First-principles data

rhombohedral Sb2Se3 (R-3m); PET-OMat-S+D3(BJ) (machine-learned potential); elastic constant C44 24.03 GPa
CaNi4O8 (R-3m), -3.6% biaxial strain in the (0001) plane; PBE; lattice constant a 5.533 Å; lattice constant c 17.14 Å; density 4.417 g/cm³; mean distance to the nearest neighbour 1.925 Å; shortest distance from Ni to its first shell of neighbours 1.880 Å; longest distance from Ni to its first shell of neighbours 1.954 Å
6H-ZnS, P63mc (form 2) before relaxation; PET-OMat-S (machine-learned potential); formation energy -0.82 eV/atom [measured: ZnS (phase not stated): formation enthalpy -48.5 kcal/mol (298 K)]
Ba2GaTaO6 (Fm-3m); PBEsol; volume 13.0 Å³/atom
HfSnSe2Te2, isolated sheet; PBEsol (remark: doubtful); work function 5.21 eV
CaLi2 (I4/mmm); PET-OMAD-S (machine-learned potential); volume 27.0 Å³/atom [measured: CaLi2 (Fd-3m): volume 28.94 Å³/atom (diffraction)]
InGaSe3 (R3c); MACE-MPA-0 (machine-learned potential); formation energy -0.42 eV/atom
Bi2STe2, isolated sheet; PBE0@PBE (remark: doubtful); ionization potential 6.68 eV